Calculated properties

compound, symmetry, case, lab value, functional, remark, result
CoIrHf3Si4, Cm, -, -, rMS-RPBEl, doubtful: it includes the strain energy of another functional's geometry, energy of formation -0.73 eV/atom
Al₂IrSr₂, No. 12, -, -, HSE06 hybrid DFT, -, energy of formation -0.44 eV/atom
Ba2PbMoO6, I4/m, -, -, HSE12, -, calculated band gap 2.67 eV
Ta2O5, C2/m, at 6 GPa, "Ta2O5 (Amm2) at ambient pressure: band gap = 4.0 eV (powder, diffuse reflectance)", DFT (PBEsol), -, calculated smallest direct gap 2.065 eV
YLaCs₂O₄, No. 10, -, -, SCAN+rVV10, -, mean electron mass 0.50 m_e
CoLi₃C₄, No. 71, -, -, r2SCAN meta-GGA, -, net moment 0.04 μB/atom
WMoAs2Br2, P3m1, -, -, GW (G0W0@PBEsol), -, calculated band gap 0.83 eV
FeNb₂Ta₃, No. 65, ↑↓↑↓ spin stacking of (001) planes, -, HSE06 hybrid DFT, doubtful: it includes the strain energy of another functional's geometry, energy relative to the ferromagnetic start 34.75 meV per Fe atom
Al₃Ti₄, No. 191, "uniaxial [112̄0] strain of +2%, laterally clamped", -, HSE06 hybrid DFT, -, calculated band gap 0.00 eV
Ga₂IrO₆, No. 58, -, -, r2SCAN meta-GGA, -, density of states within about 0.4 eV of the Fermi level 0.454 states/eV per atom
PbSiP₂, No. 122, -, -, DFT (PBEsol), -, volume 21.8 Å³/atom
MnCr2Co3, C2/m, -, -, r2SCAN meta-GGA, -, density 8.930 g/cm³; mean distance to the nearest neighbour 2.414 Å; lattice constant a 7.837 Å; lattice constant b 3.435 Å; lattice constant c 4.922 Å; β of the conventional cell 109.5 °
Ca3TiN3, Cmcm, -, -, DFT-LDA, doubtful: it includes the strain energy of another functional's geometry, energy of formation -1.35 eV/atom
CO2, P42/mnm, at 4 GPa, "CO2 (Pa-3) at ambient pressure: volume = 14.82 Å³/atom (150 K, diffraction)", DFT-LDA, -, volume 10.1 Å³/atom
ordered BaMgAl₀.₂₅Ga₀.₇₅, No. 107, +0.75% strain applied along the [110] axis, -, PET-OMat-S (machine-learned potential), -, volume 31.5 Å³/atom
CdRb₂GeSe₄, No. 82, "+1.5% shear, axes [100] and [001]", -, rVV10, -, calculated smallest direct gap 1.404 eV
Co₂B, No. 70, -, -, SevenNet-l3i5 (machine-learned potential), -, energy relative to the I4/mcm structure 5.20 meV/atom
NiIr₈, No. 139, -, -, r2SCAN meta-GGA, -, lattice constant a 8.106 Å; lattice constant c 3.825 Å; density 21.10 g/cm³; mean distance to the nearest neighbour 2.698 Å; shortest distance from Ir to its first shell of neighbours 2.698 Å; longest distance from Ir to its first shell of neighbours 2.709 Å
MoRuIrO6, P-3m1, -, -, r2SCAN meta-GGA, -, density of states within about 0.4 eV of the Fermi level 0.262 states/eV per atom; spin polarisation near the Fermi level -6.60 %; largest spin moment on one atom 1.781 μB
HgBe₃Se₄, No. 215, -, -, PBE0, -, volume 19.9 Å³/atom
HfSc₂Ba₃O₉, No. 164, +0.5% isotropic strain within the (0001) plane, -, SevenNet-0 (machine-learned potential), -, "energy relative to the unstrained cell 0.471 meV/atom; mean in-plane stress, positive in tension 1.008 GPa"
Mg4CdHgS6, P2/m, -, -, MACE-MPA-0 (machine-learned potential), -, lowest optical phonon at the zone centre (negative if imaginary) 36.36 cm⁻¹
Y2Co6Al3B, P-6m2, on the lattice of Y2Ir6Al3B, -, HSE06 hybrid DFT, -, net moment 0.74 μB/atom
IrCrTe, No. 63, -, -, HSE06+D3(BJ), -, lowest optical phonon at the zone centre (negative if imaginary) 84.21 cm⁻¹
Li4HF3, Pm-3m, -, -, HSE06+BSE, -, binding energy of the lowest direct exciton 1.663 eV; energy of the lowest bright exciton 6.963 eV; refractive index at 589 nm with excitons 1.597
Ti5Si, Cmmm, -, -, r2SCAN meta-GGA, -, shear modulus (Hill average) 60.69 GPa; Young's modulus (Hill average) 157.2 GPa; Poisson's ratio (Hill average) 0.295; longitudinal speed of sound in a polycrystal 6.744 km/s; transverse speed of sound in a polycrystal 3.636 km/s; elastic Debye temperature 478.3 K
SnCdTlKS₄, No. 23, -, -, HSE06 hybrid DFT, -, calculated smallest direct gap 3.482 eV
FeMn₅Ni₆, No. 12, -, -, r2SCAN meta-GGA, doubtful: it relaxed to a cell whose proportions differ from the given one's by over 8%, energy of formation -0.12 eV/atom
orthorhombic PbCsBr₃, No. 62, "uniaxial [010] strain of -2.4%, laterally clamped", -, SOGGA11-X, -, calculated band gap 5.40 eV
CSe2, P42/mnm, "at 3 GPa, started as P41212", -, HSE06+D3, -, calculated band gap 1.93 eV
PtCr, No. 123, -, -, DFT (PBEsol), -, volume 13.4 Å³/atom
RhSbS, No. 31, +1.5% strain applied along the [100] axis, -, MACE-MPA-0 (machine-learned potential), -, volume 19.7 Å³/atom